GaTeI [Pnnm] by r2SCANh => calculated band gap 2.40 eV
CuPt-ordered InGaP2 by r2SCANh => ΔEf -0.43 eV/atom
cesium scandium iodide CsScI3 [P63/mmc, no. 194] by r2SCAN+rVV10 => average volume per atom 39.3 Å3/atom
SrCdAsH [R-3m, no. 166] by r2SCANh => average volume per atom 22.7 Å3/atom
BaMgAsF [P4/nmm, no. 129] by HSE06 => net spin moment 0.00 μB/atom
lanthanum selenide La3Se4 [I-43d, no. 220], no spin by r2SCAN => average volume per atom 26.9 Å3/atom [measured: La3Se4 (I-43d): volume 26.45 Å³/atom (diffraction)]
V-Mo-Cr-Sn compound V4Mo3Cr2Sn [Cm, no. 8] by PBE => calculated band gap 0.00 eV
thallium gallium chloride TlGaCl4 [I41/a, no. 88] by PBE => ΔEf -1.20 eV/atom
MnSbF8 [C2/c] by r2SCAN+U+rVV10 => average volume per atom 13.9 Å3/atom
aluminum vanadium oxide AlVO4 [Pnnm, no. 58] by r2SCAN => net spin moment 0.00 μB/atom
Nb2CS MAX phase by PBE => net spin moment 0.00 μB/atom
mercury fluoride HgF2 [I-42d, no. 122] by r2SCAN => ΔEf -1.37 eV/atom [measured: HgF2 (cubic, Fm-3m): formation enthalpy -421 kJ/mol]